- tetragonal LuAu4 (space group I4/mmm, #139): PET-OMAD-S (machine-learned potential) volume 19 Å³ per atom
- HgNi (space group Pm-3m): vdW-DF2 volume 18 Å³ per atom [lab value: HgNi (P4/mmm): volume 13.99 Å³/atom (diffraction)]
- rhombohedral GaAlO3 (space group R-3, #148): PET-OMAD-S (machine-learned potential) volume 9 Å³ per atom
- tetragonal ordered GaP0.2As0.8 (space group I-4m2, #119), +0.8% (001) biaxial strain: TM (remark: doubtful: the cell may not be fully relaxed) volume 22 Å³ per atom
- tetragonal SrRuFeB2 (space group I-4m2, #119): PBEsol volume 15 Å³ per atom
- Ge2Si (space group P-3m1), -0.75% biaxial strain in the (0001) plane: r2SCAN volume 22 Å³ per atom
- monoclinic HgSb2Se2Cl2 (space group C2/m, #12), +0.8% (001) biaxial strain: r2SCAN volume 30 Å³ per atom
- MgAl2O4 spinel (space group Fd-3m, #227), [110] axis strained uniaxially by +1%: MACE-MPA-0 (machine-learned potential) volume 10 Å³ per atom [lab value: unstrained MgAl2O4 (Fd-3m): volume 9.45 Å³/atom (diffraction)]
- tetragonal ZrNi6Al (space group P4/mmm, #123): HSE06 volume 12 Å³ per atom
- trigonal CGe2Si5 (space group P3m1, #156): MACE-MPA-0 (machine-learned potential) volume 19 Å³ per atom
- trigonal Sr2CoZnO2Se2 (space group P3m1, #156): SevenNet-0 (machine-learned potential) (remark: not the ground state) volume 21 Å³ per atom
- tetragonal ordered Sn0.5Ge3.5C (space group I-4m2, #119): HSE06 volume 19 Å³ per atom
- zinc-blende SiGe (space group F-43m): PBEsol volume 21 Å³ per atom
- cubic KRhO2 (space group Fd-3m, #227): r2SCAN volume 12 Å³ per atom
- rhombohedral Pd3Te2 (space group R32, #155): revTPSS volume 21 Å³ per atom
- Mg6CuAg (space group I4/mmm): HISS+SOC volume 20 Å³ per atom